[PBEsol] AlInMgO4 (Imma): speed of sound (shear waves, polycrystal) = 3.935 km/s, Debye temperature (elastic) = 585.0 K
[r²SCAN] BaMg2S3 (Immm): CBM effective mass = 0.44 mₑ
[r²SCAN] Cr7Ir (I4/mmm) (remark: doubtful): magnetic moment per atom = 0.38 μB/atom
[LDA] ordered Mg0.4Cd0.6S (Imm2): atomic volume = 23.4 A^3/atom
[PBEsol] Cu8SF6 (R-3): K_0 = 68 GPa
[PBEsol0] Sc2S2Te (Immm): theoretical minimum direct band gap = 2.796 eV
[HISS] chalcopyrite cadmium germanium diphosphide: atomic volume = 22.1 A^3/atom [expt.: volume = 22.15 Å³/atom (diffraction)]
[HSE06] GaBP2 (R3m), +1.5% biaxial strain in the (10-10) plane, other dimensions held: theoretical minimum direct band gap = 1.975 eV
[SevenNet-l3i5 (machine-learned potential)] OsRbCsO2F4 (Cm), -1.5% biaxial strain in the (001) plane: atomic volume = 18.7 A^3/atom
[PBEsol] InZnAgMn (P4mm), -1.5% uniaxial strain along [110] (remark: doubtful: it relaxed to a cell whose proportions differ from the given one's by over 8%): atomic volume = 15.8 A^3/atom
[r2SCAN+SOC] Zr3Mg (Pmm2) (remark: doubtful: the average over energy may be far from the value at the Fermi level itself, and can even change the other way): DOS near E_F (about ±0.2 eV) = 1.052 states/eV per atom
[PET-MAD-S 1.6 (machine-learned potential)] Cu2Mg3 (P-3m1): min. optical phonon freq. at Γ (imag. as negative) = 116.8 1/cm